crystal, symmetry, case, method, remark, result, observed
(100)-oriented SrInAlTe4 surface, No. 125, 12.4 Å film, HSE12, -, electron affinity 4.04 eV, -
Ti4CrGe3, I4/mcm, "(101) surface, 4.4 Å film", PBEsol, -, E_vac − EF 3.93 eV, -
SrCu3Si2, P63/mmc, "(10-10) surface, 10.4 Å film", PET-MAD-S 1.6 (machine-learned potential), -, surface energy per unit area 1.39 J/m^2, -
Ti2NbSn, No. 63, -, MS-B86bl, -, "near-Fermi-level density of states (DOS, window half-width ≈ 0.2 eV) 0.889 states/eV per atom", -
TiPd3, I4/mmm, "neutral Ti vacancy, 32-atom cell, Pd-rich", r2SCAN+SOC, doubtful: it includes the strain energy of another functional's geometry, energy of formation 1.27 eV, -
CrVO4-type InPO4, -, -, r2SCAN, -, length of lattice vector a 5.334 Å; b-axis length 8.029 Å; unit-cell parameter c 6.813 Å, "a = 5.308, c = 6.767 Å (X-ray diffraction, on the paper's own axes)"
SnSi10C, No. 6, "Al-for-Si substitution (site 10 of 10), 1 in 40", MACE-MPA-0 (machine-learned potential), -, substitution energy E_sub 0.56 eV, -
CaFe2Si2, No. 139, "Al-for-Si substitution, 1 in 10", r2SCAN+rVV10, -, "near-Fermi-level density of states (DOS, window half-width ≈ 0.4 eV) 0.479 states/eV per atom; spin polarisation of the electronic states near the Fermi level 11.34 %; total spin magnetic moment of the cell 19.11 Bohr magnetons; largest single-site spin moment (m_max) 2.188 Bohr magnetons", -
V3Cr5, Im-3m, "neutral Cr vacancy (next to 8 Cr), 32-atom cell, Cr-rich", r2SCAN, -, energy of formation 4.10 eV, -
RhCo8S8, No. 139, "Zn-for-Co substitution, 1 in 16", optB88-vdW, -, "near-Fermi-level density of states (DOS, window half-width ≈ 0.4 eV) 0.484 states/eV per atom", -
Ti3AuAl2, No. 123, -, EAM (force field), -, frequency of the lowest Γ-point optical mode (negative values denote imaginary frequencies) 50.63 cm-1, -
MnBiSe2Br, -, "(001) surface slab, about 13 Å thick, with Sb for the outermost Bi", PBEsol, -, E_vac − EF 4.35 eV, -
Pb4Sn4S2Te5Se, P2/m, -, PBEsol, -, average volume per atom 29.6 Å3/atom, -
CsHSe, R3m, "Sb substituting for Se, 1 in 16", PBEsol, -, total spin magnetic moment of the cell 1 Bohr magnetons, -
Sr2SnS3, No. 15, -, LDA, -, average volume per atom 25.1 Å3/atom, -
(110)-oriented BiGaSe3 surface, No. 11, 13.9 Å film, r2SCAN, -, E_vac − E_VBM 6.02 eV, -
(10-10)-oriented ScPtNiGa surface, No. 186, 3.6 Å film, HISS+SOC, -, E_vac − EF 3.78 eV, -
(010)-oriented Y2NiGe surface, No. 11, 8.2 Å film, r2SCAN, -, E_vac − EF 3.25 eV, -
(11-20)-oriented ReB2-type RuB2 surface, -, 8.7 Å film, PET-OMAD-S (machine-learned potential), -, surface energy per unit area 2.92 J/m^2, -
CuC2NH2Br, P-1, -, HSE06+D3, -, length of lattice vector a 3.919 Å; b-axis length 6.916 Å; unit-cell parameter c 7.797 Å; mass density 3.124 g/cm^3; average nearest-neighbour interatomic distance 1.453 Å; average spacing between neighboring layers 5.917 Å, "a = 3.901, b = 6.928, c = 7.731 Å (120 K, X-ray diffraction, on the paper's own axes)"
YPt2Ga, -, "(10-10) surface slab, about 11 Å thick (on the ordered crystal's own axes), with Ni for the outermost Pt", HSE06, -, "near-Fermi-level density of states (DOS, window half-width ≈ 0.2 eV) 0.426 states/eV per atom", -
Mn2Rh3Ge, -, "(010) surface slab, about 13 Å thick (on the ordered crystal's own axes)", HSE06, -, "near-Fermi-level density of states (DOS, window half-width ≈ 0.2 eV) 0.283 states/eV per atom; spin polarisation of the electronic states near the Fermi level 11.94 %; largest single-site spin moment (m_max) 4.394 Bohr magnetons", -
WMoRu4Ir2, No. 38, -, r2SCAN, -, "near-Fermi-level density of states (DOS, window half-width ≈ 0.4 eV) 0.664 states/eV per atom", -
FePt2Ga, No. 139, "neutral Pt monovacancy, 32-atom cell, from the pure elements", r2SCAN+rVV10, -, energy of formation 1.62 eV, -
Ni2AgTe3, No. 164, "neutral Ag monovacancy, 36-atom cell", PBEsol, -, "near-Fermi-level density of states (DOS, window half-width ≈ 0.4 eV) 0.428 states/eV per atom", -
VCoSi, No. 166, -, vdW-DF3-opt1, -, theoretical E_LUMO − E_HOMO 0.176 eV, -
HfBiTe, No. 166, "two-dimensional structure, 3 layers", mBEEF, -, "near-Fermi-level density of states (DOS, window half-width ≈ 0.2 eV) 0.434 states/eV per atom", -
(100)-oriented Zn2GaPN4 surface, No. 82, 6.7 Å film, HSEsol, doubtful: the cell's symmetry or starting geometry may have kept it from a lower structure, electron affinity 5.55 eV, -
Th2S2SeH2, -, "As substituting for Se in a sheet, 1 in 4", rMS-RPBEl, -, E_vac − E_VBM 6.77 eV, -
Cu2HgSiSe2Te2, Fmm2, -, HSE06, -, theoretical minimum direct band gap 0.832 eV, -
Rh2MnSe6, P-1, -, PBEsol, -, length of lattice vector a 3.632 Å; b-axis length 4.933 Å; unit-cell parameter c 9.348 Å; mass density 7.424 g/cm^3; average nearest-neighbour interatomic distance 2.418 Å; average distance from Mn to its 6 nearest neighbors 2.405 Å, -
Zr2PdNi3Al2, P3m1, "Sn substituting for Al (next to 3 Ni and 3 Pd), 1 in 8", r2SCAN, -, length of lattice vector a 4.150 Å; unit-cell parameter c 8.229 Å; mean distance between the dopant and its 6 nearest neighbours 2.581 Å; volume change per atom 1.310 %, -